Computed values

Calculations on NbTa2N3 (P-62m, hexagonal) (at 4 GPa) with PBEsol yield a unit-cell parameter a of 5.164 Å, a unit-cell edge length c of 2.883 Å, a volumetric mass density of 12.39 g/cm³ and a mean nearest-neighbour (NN) spacing of 2.074 Å.
With PBEsol, we obtain for HgCd2Mg2S5 (R3m, rhombohedral) (uniaxial strain ∥ [0001]: -0.75%) a unit-cell parameter a of 4.097 Å, a unit-cell edge length c of 49.44 Å, a volumetric mass density of 4.397 g/cm³, a mean nearest-neighbour (NN) spacing of 2.482 Å, a smallest first-neighbour distance of sulfur of 2.438 Å and a first-shell S bond distance (max.) of 2.538 Å.
When MnZnCa3O6 (R-3c) is measured, a = 9.133, c = 10.623 Å (25 K, neutron powder diffraction). With PBE+U, we obtain for MnZnCa3O6 (R-3c, rhombohedral) a unit-cell parameter a of 9.213 Å and a unit-cell edge length c of 10.73 Å.
With PBE, we obtain for a two-dimensional (2D) nanosheet of PbO a unit-cell parameter a of 4.048 Å, a mean nearest-neighbour (NN) spacing of 2.352 Å, a vertical distance between the top and bottom atoms of 2.396 Å, a smallest first-neighbour distance of lead of 2.352 Å and a first-shell Pb bond distance (max.) of 2.352 Å.
Calculations on Pb3SnTi2O9 (P4mm) (-1% biaxial strain in the (001) plane) with PBEsol yield a unit-cell parameter a of 3.903 Å, a unit-cell edge length c of 12.83 Å, a volumetric mass density of 8.327 g/cm³, a mean nearest-neighbour (NN) spacing of 2.037 Å, a smallest first-neighbour distance of oxygen of 1.774 Å and a first-shell O bond distance (max.) of 2.358 Å.
When ZnS (P63mc) is measured, a = 3.824, c = 31.2 Å (wurtzite 10H). When ZnS (hexagonal, P63mc) is measured, the density is 3980 kg/m³, or 3.98 g/cm³ (298 K). With r2SCAN, we obtain for 10H-ZnS (P63mc) a unit-cell parameter a of 3.809 Å, a unit-cell edge length c of 31.12 Å, a volumetric mass density of 4.138 g/cm³, a mean nearest-neighbour (NN) spacing of 2.333 Å, a smallest first-neighbour distance of sulfur of 2.332 Å and a first-shell S bond distance (max.) of 2.338 Å.
With PBEsol, we obtain for ScInSe3 (I-4m2) (-3% biaxial strain in the (001) plane) a unit-cell parameter a of 3.754 Å, a unit-cell edge length c of 17.49 Å, a volumetric mass density of 5.346 g/cm³, a mean nearest-neighbour (NN) spacing of 2.582 Å, a smallest first-neighbour distance of indium of 2.534 Å and a first-shell In bond distance (max.) of 2.534 Å.
With PBEsol, we obtain for SnAg2Au (Pmm2, orthorhombic) (biaxially strained by +1.6% in the (010) plane) a unit-cell parameter a of 3.063 Å, a lattice parameter b of 9.197 Å, a unit-cell edge length c of 5.421 Å, a volumetric mass density of 11.56 g/cm³, a mean nearest-neighbour (NN) spacing of 2.861 Å and a smallest first-neighbour distance of gold of 2.828 Å.
With PBE, we obtain for Ga2AsBi (P-4m2, tetragonal) (biaxially strained by -2.25% in the (110) plane) a unit-cell parameter a of 4.300 Å, a unit-cell edge length c of 6.003 Å, a volumetric mass density of 6.340 g/cm³, a mean nearest-neighbour (NN) spacing of 2.582 Å, a smallest first-neighbour distance of bismuth of 2.709 Å and a first-shell Bi bond distance (max.) of 2.709 Å.
With PBE, we obtain for CdNi2Ca5 (I4/mcm, tetragonal) a unit-cell parameter a of 7.700 Å and a unit-cell edge length c of 14.84 Å.
With PBE+D3(BJ), we obtain for MoW2S3Se3 (Cm, monoclinic) (biaxially strained by -1.6% in the (001) plane) a unit-cell parameter a of 12.38 Å, a lattice parameter b of 3.167 Å, a unit-cell edge length c of 9.671 Å, a volumetric mass density of 8.127 g/cm³, a mean nearest-neighbour (NN) spacing of 2.439 Å and a smallest first-neighbour distance of selenium of 2.514 Å.
Calculations on Co4BaP12 (Im-3, cubic) with PBE yield a unit-cell parameter a of 7.874 Å.
With PBE, we obtain for Ni3AgCu2Sn2 (Cmmm) (-0.8% biaxial strain in the (100) plane) a unit-cell parameter a of 8.024 Å, a lattice parameter b of 14.55 Å, a unit-cell edge length c of 3.945 Å, a volumetric mass density of 9.350 g/cm³, a mean nearest-neighbour (NN) spacing of 2.628 Å and a smallest first-neighbour distance of tin of 2.565 Å.
Calculations on NbWS3Te (P3m1) (+1.6% biaxial strain in the (0001) plane) with PBE+D3(BJ) yield a unit-cell parameter a of 3.365 Å, a unit-cell edge length c of 12.20 Å, a volumetric mass density of 6.947 g/cm³, a mean nearest-neighbour (NN) spacing of 2.501 Å, a smallest first-neighbour distance of tellurium of 2.729 Å and a first-shell Te bond distance (max.) of 2.729 Å.
Calculations on a two-dimensional (2D) nanosheet of ReVSe2S2 (-1% in-plane uniaxial strain perpendicular to the shortest lattice vector) with PBE yield a unit-cell parameter a of 3.207 Å, a lattice parameter b of 5.494 Å, a mean nearest-neighbour (NN) spacing of 2.393 Å, a vertical distance between the top and bottom atoms of 3.384 Å, a smallest first-neighbour distance of sulfur of 2.332 Å and a first-shell S bond distance (max.) of 2.381 Å.
In the lab, TiO2 (C2/m) shows a = 12.197, b = 3.754, c = 6.535 Å (on the paper's own axes). In the lab, unstrained TiO2 (TiO2(B), monoclinic, C2/m) shows a density of 3.73 g/cm³. With PBE, we obtain for TiO2(B) (uniaxial strain ∥ [010]: +2%) a unit-cell parameter a of 12.19 Å, a lattice parameter b of 3.835 Å, a unit-cell edge length c of 6.592 Å, a volumetric mass density of 3.596 g/cm³, a mean nearest-neighbour (NN) spacing of 1.874 Å and a smallest first-neighbour distance of titanium of 1.778 Å.